When Hf3Hg4B4 in P-3m1 is calculated with r2SCAN meta-GGA, the volumetric mass density is 13.61 g cm⁻³, the cohesive energy is 4.72 eV per atom and the density of states at the Fermi level is 0.352 per eV per atom.
When Hf3Zr4TaC4N4 in I4/mmm, tetragonal (pH: 7) is calculated with a Pourbaix diagram (r2SCAN, with tabulated energies of ions and oxides), the Gibbs free energy relative to the stable Pourbaix phases at 0 V and pH 7 is 1.84 eV per atom, the proportion of atoms other than O and H forming aqueous or gaseous species at 0 V and pH 7 is 50 % and the V(O-containing solid products)/V(parent) at pH 7, E = 0 V is 1.5.
When AlNbO3 (aluminum niobium oxide) in P-6m2, hexagonal is calculated with r2SCAN meta-GGA, the bulk modulus is 250 GPa.
We ran r2SCAN meta-GGA on CdGeO3 ilmenite and found that its average volume per atom is 11.3 Å³/atom. When CdGeO3 (C2/c) is measured, the volume is 13.41 Å³/atom (diffraction).
When Lu3Ni7B2 in P63/mmc is calculated with r2SCAN meta-GGA, the magnetization M is 0.00 μB per atom.
When the Nb-Fe-Al compound Nb2FeAl3 in P4332, cubic is calculated with r2SCAN, from the Fermi surface, the average plasma frequency ωp is 1.02 eV.
We ran r2SCAN+rVV10 on the CdSc2SeS3(01-12) surface in R-3m, rhombohedral (remark: may be polar) and found that its surface energy is 0.86 J m⁻².
When the (101) facet of Mg2VB5 (magnesium vanadium boride) in Cmcm, orthorhombic is calculated with r2SCAN meta-GGA, the E_vac − EF is 4.13 eV.
When Sr3La5Al4Hf4O24 in R3, rhombohedral is calculated with r2SCAN meta-GGA, the average volume per atom is 12.3 Å³/atom.
When Bi2O3 in Pnma is calculated with r2SCAN+D4, the average volume per atom is 17.7 Å³/atom. In the lab, Bi2O3 (P-421c) shows a volume of 16.88 Å³/atom (diffraction).
We ran r2SCAN+rVV10 on OsSeS in P213, cubic and found that its heat of formation is -0.39 eV per atom.
We ran r2SCAN meta-GGA on the Cu-Au-Al compound CuAu6Al2 in Fmmm, orthorhombic and found that its bulk modulus is 145 GPa.